Task: estimate the r2SCAN meta-GGA result for RuTaCN (Amm2).
Answer: average volume per atom 11 Å³/atom

Q: What does DFT (PBEsol) give for HfPb (Cmcm)?
A: The average volume per atom is 24 Å³/atom.

Task: estimate the DFT (PBEsol) result for Li2CdSnTe3Se (Cm).
Answer: average volume per atom 30 Å³/atom

Q: What does PET-MAD-S 1.6 (machine-learned potential) give for Ta₃Ge₄Si₂ (C222)?
A: The average volume per atom is 15 Å³/atom.

Q: What does r2SCAN-L give for BaPdAgIn (R3m)?
A: The average volume per atom is 28 Å³/atom.

Task: estimate the rSCAN result for B2NP (Pmc21) (+3.6% biaxial strain in the (001) plane).
Answer: average volume per atom 9 Å³/atom

As measured, GdAlO3 (Pnma) has a volume of 10.38 Å³/atom (295 K, diffraction).
Task: estimate the rigid-ion Morse (force field) result for gadolinium aluminate (GdAlO₃) (R-3c).
Answer: average volume per atom 11 Å³/atom

Task: estimate the BLYP result for La₂NiZn (Fm-3m).
Answer: average volume per atom 26 Å³/atom

Q: What does WC give for W₃VSi₂C₆ (P3m1) (at 10 GPa)?
A: The average volume per atom is 11 Å³/atom.

Q: What does PET-OMAD-S (machine-learned potential) give for lead(IV) sulfide (PbS₂) (I4/mcm)?
A: The average volume per atom is 23 Å³/atom.

Task: estimate the optB86b-vdW result for Ti₂InN MAX phase.
Answer: average volume per atom 14 Å³/atom

Q: What does PET-OMat-S+D3(BJ) (machine-learned potential) give for CdBe₇S₅Se₃ (P3m1)?
A: The average volume per atom is 16 Å³/atom.